Simulation summary

[r2SCAN] Ir15In3Sn4B8 (space group P-62m): average volume per atom = 14.7 Å³ per atom
[r2SCAN] SrLi2O2 (space group Pnma): average volume per atom = 11.0 Å³ per atom
[r²SCAN+rVV10] InHg2NaS4 (space group I-4): average volume per atom = 25.9 Å³ per atom
[r2SCAN] Lu3La2Na (space group P-6m2): average volume per atom = 33.2 Å³ per atom
[r2SCAN] ThSc2CsAsTe3 (space group R3m): average volume per atom = 30.9 Å³ per atom
[r2SCAN] Be3ZnO4 (space group I-42m): average volume per atom = 7.9 Å³ per atom
[r2SCAN] RhEr2Si3 (space group Fddd): average volume per atom = 18.7 Å³ per atom [experimental value: RhEr2Si3 (P-62c): volume 18.24 Å³/atom (diffraction)]
[r2SCAN] YGe (space group Cmcm): average volume per atom = 24.6 Å³ per atom
[r2SCAN] Mo3Sb2O12 (space group Pbcn): average volume per atom = 19.3 Å³ per atom
[r2SCAN] Ga6MgGeP8 (space group I-42m): average volume per atom = 20.7 Å³ per atom
[r²SCAN+rVV10] CsNaLi6Si8O20 (space group P1), no spin: average volume per atom = 13.3 Å³ per atom
[r2SCAN] Hf2Hg3N (space group P-3m1): average volume per atom = 18.6 Å³ per atom
[HSE06+D3] WB2S4 (space group P-6m2): average volume per atom = 14.7 Å³ per atom
[r²SCAN+U] CrMg30CaO32 (space group P4/mmm): average volume per atom = 9.5 Å³ per atom
[r2SCAN] Ru3HfC (space group Pm-3m): average volume per atom = 13.4 Å³ per atom
[r2SCAN] AlNbCo2 (space group I4/mmm): average volume per atom = 13.1 Å³ per atom
[r2SCAN] CuZr2(AsO4)3 (space group R-3c): average volume per atom = 15.1 Å³ per atom
[r2SCAN] Ca2Na3SbO6 (space group Fddd): average volume per atom = 12.8 Å³ per atom
[r²SCAN+U] RuNi24Zn5O30 (space group C2/m): average volume per atom = 9.3 Å³ per atom
[r2SCAN] Nb2Ti6N8Te (space group Cmmm), non-spin-polarized: average volume per atom = 12.7 Å³ per atom
[r2SCAN] Co2Hf3Sc (space group Fd-3m): average volume per atom = 17.8 Å³ per atom
[HSEsol] Ti12Zr3PdPb16O48 (space group P4mm): average volume per atom = 12.7 Å³ per atom
[HSE06] LiLa2NbO6 (space group P21/c): average volume per atom = 12.9 Å³ per atom
[r²SCAN+U] nickel(II) selenate (space group Cmcm): average volume per atom = 11.7 Å³ per atom [experimental value: volume 11.58 Å³/atom (diffraction)]
[HSE06] AgGePH3Br3 (space group R3m): average volume per atom = 24.1 Å³ per atom
[r2SCAN] ScTi4N4 (space group C2/m): average volume per atom = 10.9 Å³ per atom
[r²SCAN+rVV10] SrAs2Te (space group Cmcm): average volume per atom = 30.1 Å³ per atom
[r2SCAN] Al7Au24La16K (space group Cm): average volume per atom = 24.5 Å³ per atom
[r2SCAN] Heusler Ni2MgSb: average volume per atom = 14.3 Å³ per atom [experimental value: volume 13.84 Å³/atom (diffraction)]
[r2SCAN] Li2Mg2O3 (space group R-3m): average volume per atom = 8.6 Å³ per atom
[r²SCAN+rVV10] PtGe2Si3As2 (space group P-1): average volume per atom = 19.1 Å³ per atom
[r²SCAN+rVV10] FeCsTe2 (space group I4/mcm): average volume per atom = 35.4 Å³ per atom